Simulation summary

[r2SCAN+rVV10] trigonal K2NiBr6 (space group P-3m1, #164): volume = 29 Å³ per atom
[r2SCAN] monoclinic HfOsPtSi (space group C2/m, #12): volume = 16 Å³ per atom
[r2SCAN+U] Cs2NiPdF6 (space group P-3m1): volume = 17 Å³ per atom
[r2SCAN] orthorhombic ZrTaNi2P2 (space group Pmn2_1, #31): volume = 13 Å³ per atom
[r2SCAN+rVV10] monoclinic Rb3GdCl6 (space group P2_1/c, #14): volume = 33 Å³ per atom
[r2SCANh] La4AsP3 (space group R-3m): volume = 28 Å³ per atom
[PBE] orthorhombic RbMn4S4Cl (space group Cmmm, #65): volume = 27 Å³ per atom
[r2SCAN] rhombohedral Cs4AgBiSe (space group R3m, #160): volume = 51 Å³ per atom
[r2SCAN] orthorhombic ErGaO3 (space group Cmcm, #63): volume = 11 Å³ per atom
[r2SCAN+U] tetragonal KCrF4 (space group P4/mmm, #123): volume = 15 Å³ per atom
[r2SCAN+rVV10] cubic perovskite BaFeO3: volume = 12 Å³ per atom; vs observed: BaFeO3 (R3m): volume 13.08 Å³/atom (293 K, diffraction)
[r2SCAN+U] orthorhombic FrFeF4 (space group Pmma, #51): volume = 17 Å³ per atom
[r2SCAN] tetragonal U4BeSi3 (space group I4/mcm, #140): volume = 19 Å³ per atom
[r2SCAN] tetragonal Y2V2O3Se2 (space group I4/mmm, #139): volume = 16 Å³ per atom
[PBE] Li3SmBi2 (space group P-3m1): volume = 23 Å³ per atom; vs observed: volume 22.88 Å³/atom (200 K, diffraction)
[r2SCAN] monoclinic V4FeOsSi2 (space group Pm, #6): volume = 13 Å³ per atom
[r2SCAN+U] rhombohedral Fe7TiO12 (space group R3m, #160): volume = 11 Å³ per atom
[r2SCAN+U] Na3CoAl2O6 (space group P-3m1): volume = 9 Å³ per atom
[r2SCAN] PN2H (space group C2): volume = 14 Å³ per atom
[r2SCAN] Ag2SiTe3 (space group Imm2): volume = 31 Å³ per atom
[r2SCAN+U+rVV10] MnInGaO4 (space group R3m): volume = 12 Å³ per atom
[PBE] orthorhombic BaSiOSe2 (space group P2_12_12_1, #19): volume = 26 Å³ per atom
[r2SCAN] cubic CeNi4Tl (space group F-43m, #216): volume = 15 Å³ per atom
[r2SCAN+rVV10] tetragonal InAlBr4 (space group I4_1/a, #88): volume = 33 Å³ per atom
[rev-vdW-DF2] tetragonal Rb2(N3)I (space group P4/mbm, #127): volume = 26 Å³ per atom
[r2SCAN] orthorhombic RbKO2 (space group Imm2, #44): volume = 21 Å³ per atom
[r2SCAN] KLa2Cu2As3 (space group R-3m): volume = 25 Å³ per atom
[r2SCAN+rVV10] cubic K2TeCl6: volume = 28 Å³ per atom; vs observed: volume 28.96 Å³/atom (diffraction)
[HSE06] trigonal ZnBe2N2 (space group P-3m1, #164): volume = 8 Å³ per atom
[r2SCAN] orthorhombic NaCuOF (space group Pmmm, #47): volume = 12 Å³ per atom
[r2SCAN] rhombohedral B13C2 (space group R-3m, #166): volume = 7 Å³ per atom
[r2SCAN] Li2Cu5S5 (space group P3m1), no spin: volume = 16 Å³ per atom